PET-OMat-S (machine-learned potential) gives Zr3WN6 (Cmc21, no. 36) a formation energy of -1.27 eV per atom.

HSE06 predicts that MnAu14Ge (Amm2, no. 38) has a density of states within about 0.4 eV of the Fermi level of 0.297 states/eV per atom, a spin polarisation near the Fermi level of -1.48 % and a largest spin moment on one atom of 4.539 μB.

PET-OMat-S (machine-learned potential) predicts that In2Ga6As6BiP (Pm, no. 6) has a transverse speed of sound in a polycrystal of 2.320 km/s and an elastic Debye temperature of 259.5 K.

SOGGA predicts that a slab model of the (100) surface of CaZn2Al2 (about 8 Å thick, with Si for the outermost Al) (remark: doubtful) has a density of states within about 0.2 eV of the Fermi level of 0.360 states/eV per atom.

r²SCAN gives a neutral N monovacancy (site 2 of 3) in Ca2LaTaN4 (Pmn21, no. 31) (32-atom cell) a largest shift of a host atom of 0.173 Å.

r²SCAN+rVV10 gives a Ti substitutional on Sb in SbFeO2F2 (C2/c, no. 15) (1 in 6) (remark: doubtful) a net spin moment of the cell of 0.067 μB and a largest spin moment on one atom of 4.079 μB.

SevenNet-0 (machine-learned potential) predicts that HfZrTiTe3Se3 (Cm, no. 8) (remark: doubtful: it includes the strain energy of another functional's geometry) has an energy of mixing from HfZrTiTe6 and HfZrTiSe6 in the Cm structure of -11.26 meV/atom.

r²SCANh gives a Bi substitutional on Ge in orthorhombic copper germanate (Pmma, no. 51) (25% Bi) (remark: not the ground state; doubtful: the moment doesn't fit the electron count, so bands are partly filled on this k-mesh) a calculated widest gap near the Fermi level of 0.273 eV, a calculated gap between filled and empty levels of 0.000 eV, a net spin moment of the cell of 3.498 μB and a largest spin moment on one atom of 0.707 μB. When undoped CuGeO3 (orthorhombic chain germanate, Pmma) is measured, the band gap is 3.5 eV (optical absorption).

r²SCAN gives a neutral Ni monovacancy in Ni3CuAl4 (Im-3m, no. 229) (32-atom cell) a mean outward shift of the defect site's first shell of neighbours of -0.035 Å and a largest shift of a host atom of 0.035 Å.

HSE06 predicts that HfWCr4 (F-43m, no. 216) has a density of states within about 0.4 eV of the Fermi level of 0.588 states/eV per atom.

HSE06 predicts that Co substituting for Hf in tetragonal SrHfO3 (I4/mcm) (1 in 6) has a calculated gap between filled and empty levels of 2.085 eV, a net spin moment of the cell of 1 μB and a largest spin moment on one atom of 1.028 μB.

HSE06 gives the (101) surface plane of Y5Ag (P4/mmm, no. 123) (13.6 Å film) a calculated band gap of 0.00 eV.

HSE06 predicts that the (101) surface plane of SnGeSe4 (P-42c, no. 112) (10.1 Å film) has an ionization potential of 6.13 eV.

HSE06 predicts that copper gallium telluride (CuGaTe2) (Fdd2, no. 43) has a calculated band gap of 1.33 eV. Measurements on CuGaTe2 (chalcopyrite, I-42d) find a band gap of 1.23 eV.

rVV10 gives a sheet of CoSeBr (C2/m) (2 layers) a hole mass (harmonic mean over directions) of 1.813 m_e.

r²SCAN+D3(BJ) predicts that BaCdBiF (P4/nmm, no. 129) has a formation energy of -1.95 eV per atom.

PBEsol predicts that Sn substituting for I (site 3 of 4) in BaPdI4O12 (P1) (25% Sn) has a calculated widest gap near the Fermi level of 1.432 eV and a calculated gap between filled and empty levels of 0.244 eV. In the lab, undoped BaPdI4O12 (P1) shows a band gap of 1.97 eV (UV-vis diffuse reflectance).

r²SCAN gives a slab model of the (110) surface of Pd2AgSb (about 9 Å thick (on the ordered crystal's own axes), with Cu for the outermost Ag) (remark: doubtful) a density of states within about 0.2 eV of the Fermi level of 0.482 states/eV per atom.

r²SCAN gives BaZrSn2O7 (C2, no. 5) a volume of 16.1 Å³ per atom.

rMS-RPBEl predicts that BaCoNiP2 (I-4m2, no. 119) has a calculated band gap of 0.00 eV.

HSE06 gives GaB2P3 (Cm, no. 8) a calculated widest gap near the Fermi level of 1.030 eV and a calculated gap between filled and empty levels of 1.030 eV.

SCAN+rVV10 gives a Cd substitutional on Cu in CuSnSb (F-43m, no. 216) (1 in 8) (remark: doubtful: it includes the strain energy of another functional's geometry) a substitution energy of 0.56 eV.

rVV10 gives zirconium disulfide (ZrS2) (R-3m, no. 166) a hole mass (harmonic mean over directions) of 0.781 m_e.

r²SCAN-L gives Mg2WPd9 (P4/mmm, no. 123) a density of states within about 0.4 eV of the Fermi level of 0.662 states/eV per atom.

HSEsol gives a (110) film of Zr2TaFe (about 9 Å thick, with Mn for the outermost Fe) a calculated band gap of 0.00 eV.

PBEsol predicts that the (001) surface of Ca2FeN2 (C2/m) (22.5 Å film) (remark: not the ground state) has a largest spin moment on one atom of 1.582 μB.

r²SCAN predicts that the (101) surface plane of magnesium sulfide (MgS) (P42/mnm, no. 136) (10.5 Å film) has an ionization potential of 6.51 eV.

MEAM (force field) gives MnFe2Co2 (Fmmm, no. 69) a volume of 11.6 Å³ per atom.

r²SCAN gives a neutral La vacancy in BaLaAuTe3 (Cmcm) (36-atom cell, from the pure elements) a formation energy of 6.75 eV.

PBEsol gives Cu2CoPbSe4 (Fmm2, no. 42) a density of states within about 0.4 eV of the Fermi level of 0.614 states/eV per atom, a spin polarisation near the Fermi level of -9.61 % and a largest spin moment on one atom of 1.510 μB.

HSE06 gives a Te substitutional on S (site 2 of 2) in MgCu2SiS3Se (Cm, no. 8) (1 in 12) a calculated widest gap near the Fermi level of 2.434 eV and a calculated gap between filled and empty levels of 2.434 eV.

HSE12s gives the (010) surface plane of Sr6SeTe5 (C2/m, no. 12) (20.8 Å film) a calculated band gap of 2.13 eV.